formula & space group & system & measured & method & volume [Å³ per atom] \\
\hline
Mg2Cd2HgTe5 & Imm2 & +1.6% biaxial strain in the (100) plane & - & PBEsol & 34 \\
CsMgZn$_{3}$As$_{3}$ & Pmm2, #25 & - & - & PBEsol & 23 \\
Zn$_{4}$S$_{3}$O & P$\bar{4}$3m, #215 & - & - & r2SCAN & 17 \\
CsRb2KF4 & Imm2 & - & - & r2SCAN+D3(BJ) & 23 \\
Al2TeSe4 & I4/m & -2% uniaxial strain along [110] & - & SOGGA & 24 \\
Hg$_{4}$SSe$_{2}$Te & P$\bar{4}$m2, #115 & - & - & HISS+SOC & 29 \\
Hf$_{4}$N & Pm$\bar{3}$m, #221 & uniaxial strain ∥ [001]: -2.25% & - & PBEsol+SOC & 18 \\
Zn6SeTe5 & Pmm2 & - & - & HSE06 & 28 \\
Fe$_{4}$PtNi & Cmmm, #65 & - & - & HSE06 & 13 \\
KCuO & Cmcm, #63 & - & KCuO (I-4m2): volume 19.82 Å³/atom (diffraction) & HSE12s & 22 \\
Nb$_{4}$VC$_{2}$N$_{3}$ & P$\bar{6}$m2, #187 & - & - & r2SCAN+SOC & 11 \\
YGa$_{3}$Al$_{2}$ & P$\bar{3}$m1, #164 & - & - & MS2 & 18 \\